Calculated properties

| Crystal | Symmetry | Functional | Spin moment of Cu [μB] | experimental value |
|---|---|---|---|---|
| triclinic cupric tungstate | P-1 | PBE0 | 0.77 | ordered moment = 0.67 μB (triclinic cuproscheelite, for Cu) |